{"compound": "Co3Fe2Pt intermetallic", "space_group": "Pmm2", "method": "EAM (force field)", "volume [Å3/atom]": 11.7}
{"compound": "Ca3CO", "space_group": "Pm-3m", "method": "LDA", "volume [Å3/atom]": 17.3}
{"compound": "zirconium titanium oxide (ZrTi3O8)", "space_group": "C222", "method": "LDA+U", "volume [Å3/atom]": 12.1}
{"compound": "zirconium niobium nitride (ZrNb2N3)", "space_group": "Amm2", "method": "r²SCAN", "volume [Å3/atom]": 11.3}
{"compound": "Sr2TiSnO6", "space_group": "P4/mmm", "method": "rigid-ion Morse (force field)", "volume [Å3/atom]": 12.8}
{"compound": "gallium aluminum arsenide (Ga2AlAs3)", "space_group": "Cm", "method": "PET-OMAD-S+D3(BJ) (machine-learned potential)", "volume [Å3/atom]": 22.1}
{"compound": "indium gallium scandium oxide (InGaSc2O6)", "space_group": "Cm", "method": "SevenNet-0 (machine-learned potential)", "volume [Å3/atom]": 13.2}
{"compound": "ScGaO3", "space_group": "R3c", "method": "MACE-MPA-0 (machine-learned potential)", "volume [Å3/atom]": 11.0}
{"compound": "cadmium chloride (CdCl2)", "space_group": "R-3m", "method": "r2SCAN+D3(BJ)", "volume [Å3/atom]": 24.7, "measured": "volume 24.94 Å³/atom (diffraction)"}
{"compound": "AlRu intermetallic", "space_group": "R-3m", "method": "PET-MAD-S 1.6 (machine-learned potential)", "volume [Å3/atom]": 13.2, "measured": "AlRu (Pm-3m): volume 13.39 Å³/atom (diffraction)"}
{"compound": "NbV2C3", "space_group": "Immm", "method": "PET-MAD-S 1.6 (machine-learned potential)", "volume [Å3/atom]": 9.8}
{"compound": "beta-TaNO", "method": "LDA", "volume [Å3/atom]": 10.4, "measured": "volume 10.66 Å³/atom (diffraction)"}